Computed values

Crystal & Space group & System & Method & Remark & Result & experiment \\
\hline
Y2ScInN4 & Pmm2 & - & r2SCAN & - & longest Y bond length in the first coordination shell 2.462 angstrom & - \\
GaB2N2P & I-4m2 & - & TASK & - & theoretical bandgap 1.45 eV & - \\
ScRhAu2 & P4/mmm & +3% uniaxial deformation along [110] & LDA & - & DOS near EF (about ±0.2 eV) 0.124 states/eV per atom; elastic strain energy 5.704 meV per atom; σ (uniaxial, tension positive) 4.058 GPa & - \\
SrLaAgSeTe2 & Cmcm & - & HSE06 & - & theoretical Eg^dir 2.002 eV & - \\
GaAl7N4Sb4 & R3m & - & r2SCAN & - & DOS near EF (about ±0.4 eV) 0.266 states/eV per atom & - \\
KAuBr2 & R-3m & - & DD-RSH-CAM+SOC & - & theoretical bandgap 6.58 eV & - \\
TeO3 (tellurium trioxide) & R-3c & (11-20)-plane biaxial strain: -4.5% & G0W0+BSE & - & refractive index at λ = 589 nm from the Bethe–Salpeter equation 2.048 & - \\
FeCr2S4 & C2/m & -1.6% biaxial strain in the (001) plane & HSE06 & - & theoretical bandgap 0.00 eV & - \\
BaCaLi2P2 & P-3m1 & - & PBEsol & - & second-order elastic constant C13 29.67 GPa; second-order elastic constant C33 70.56 GPa; second-order elastic constant C44 38.05 GPa; polycrystalline Poisson's ratio ν (Hill average) 0.205; vL (polycrystal) 5.377 km s⁻¹; transverse elastic wave velocity in the polycrystal 3.274 km s⁻¹ & - \\
RhNiAl2 & Cmmm & - & HSE06 & doubtful: it relaxed to a cell whose proportions differ from the given one's by over 8% & E_form -1.00 eV per atom & - \\
Al3BP4 & P6_3mc & - & r2SCAN & - & E_form -0.54 eV per atom & - \\
SrAg2Se2 & P-3m1 & lattice fixed to that of SrAg2S2 & r2SCAN & - & average nearest-neighbor distance 2.728 angstrom; average of the 7 shortest interatomic distances from the Se site 2.805 angstrom & - \\
InAsO4 (indium(III) arsenate) & I4_1/amd & - & LDA & - & electron band mass 0.23 m0 & - \\
AuTlBr4 & C2/m & (010)-plane biaxial strain: -2.25% & rVV10 & - & elastic strain energy 3.583 meV per atom; avg. in-plane stress (+ = tension) -0.802 GPa & - \\
Ta3MnRh4 & I4/mmm & - & PBEsol & - & bulk elastic modulus 240 GPa & - \\
TeO2 (tellurium dioxide) & C2 & (100)-plane biaxial strain: -3% & PBEsol & doubtful: it relaxed to a cell whose proportions differ from the given one's by over 8% & εs 21.0 & unstrained TeO2 (P41212): static permittivity = 23.44 (single crystal) \\
HfTiAuCu & P4mm & - & mBEEF & - & E_form -0.40 eV per atom & - \\
ZrTi2CuCd2 & I4/mmm & lattice fixed to that of ZrTi2CuIn2 & MACE-MPA-0 (machine-learned potential) & - & lowest ω_opt(Γ) (< 0 if imaginary) 49.47 1/cm & - \\
VSnS3Se & Pm & - & LDA & doubtful: it relaxed to a cell whose proportions differ from the given one's by over 8% & volume per atom 19.7 Å³ per atom & - \\
MgTlI3 & P2_1/m & - & LDA & - & E_form -1.16 eV per atom & - \\
tetrataenite (NiFe) & - & - & LDA & - & net spin moment 1.44 Bohr magnetons per atom & Fe0.5Ni0.5 (alloy, Fm-3m): saturation moment per atom = 1.65 μB (magnetisation) \\
ZrSc7As4 & I-42m & - & HSE06 & - & E_form -1.09 eV per atom & - \\
SnGeSi6 & P-42m & (001)-plane biaxial strain: -2.4% & PBEsol & - & lowest ω_opt(Γ) (< 0 if imaginary) 70.77 1/cm & - \\
TaNbCo3Cu & R3m & (0001)-plane biaxial strain: +3% & SG4 & - & volume per atom 13.0 Å³ per atom & - \\